With r2SCAN, we obtain for FeUSi [Pnma] (remark: the magnetic order is undecided) a max. atomic moment of 2.05 Bohr magnetons, a spontaneous magnetization of 0.12 T and an unsigned degree of spin polarisation at E$_{F}$ of 12 %.
With r2SCAN, we obtain for GaZnAgTe$_{3}$ [C222$_{1}$] a formation energy of -0.41 eV per atom.
With Boltzmann equation in r2SCAN, we obtain for half-Heusler NiLuSb a coherence fraction κ$_{C}$/(κ$_{P}$ + κ$_{C}$) at 300 K from r2SCAN BTE calculations of 0.49 %, a κ$_{ph}$ anisotropy ratio (max/min, 300 K, r2SCAN-BTE) of 1.00, a r2SCAN BTE phonon thermal conductivity κ$_{ph}$ in the direction of poorest heat conduction at 300 K of 11.22 W m-1 K-1, an average relative linewidth ⟨Γ/ω⟩ at 300 K from the r2SCAN phonon Boltzmann equation of 0.78 % and an average lattice thermal conductivity at 300 K (r2SCAN) of 11.2 W m-1 K-1. Measurements on it find a thermal conductivity of 5.9 W/(m K) (polycrystal, 300 K, less the electrons' part, laser flash).
Calculations on FeLa$_{3}$O$_{6}$ [Cmc2$_{1}$] with r2SCAN yield a max. atomic moment of 3.62 Bohr magnetons, a spontaneous magnetization of 0.37 T and an energy gain of the FM state over the most stable alternative spin configuration of 1 meV per magnetic atom.
With r2SCAN+U, we obtain for Ni$_{3}$Na$_{2}$O$_{5}$ [P$\bar{1}$] (remark: the magnetic order is undecided) a max. atomic moment of 1.49 Bohr magnetons and an energy gain of the FM state over the most stable alternative spin configuration of -1 meV per magnetic atom.
Calculations on AlZnTa [Amm2] with Meep, on r2SCAN yield a WGP extinction ratio at 365 nm of 31.6 dB and a WGP transmittance at 365 nm of 65 %.
With r2SCAN, we obtain for HfSb [Cmcm] an average interband ε$_{2}$ from 800 to 2500 nm of 24.4, a spectrally averaged (700–1350 nm) volume-normalised absorption of a small nanosphere in water of 4.2 μm² per μm³ and a spectrally averaged (400–700 nm) volume-normalised absorption of a small nanosphere in water of 11.8 μm² per μm³.
With r2SCAN+DMFT at 600 K with a fixed double counting, paramagnetic, with an assumed rate for phonons, we obtain for Ga$_{5}$RuMn$_{4}$ [P4/m] a DMFT-calculated specific electrical resistance at 600 K of 182 μΩ·cm and a DFT+DMFT thermopower S(600 K) of -0.8 μV/K.
Calculations on wurtzite BeTe with HSE06 yield a theoretical lowest direct bandgap of 3.55 eV and a mass per unit volume of 5.08 g/cm³. When BeTe (F-43m) is measured, the smallest direct gap is 4.1 eV (298 K). When BeTe (zincblende, F-43m) is measured, the density is 5.09 g/cm³ (calculated (X-ray) density).
Calculations on Ruddlesden–Popper Sn$_{2}$Ba$_{3}$O$_{7}$ with HSE06 yield a theoretical bandgap energy of 3.54 eV.
Calculations on SnMn$_{2}$MgO$_{6}$ [R3] with HSE06 yield a theoretical bandgap energy of 1.24 eV.
Calculations on Nb$_{4}$N$_{5}$ [I4/m] with isotropic Eliashberg theory in r2SCAN yield a superconducting transition temperature from isotropic Eliashberg theory of 15.8 K.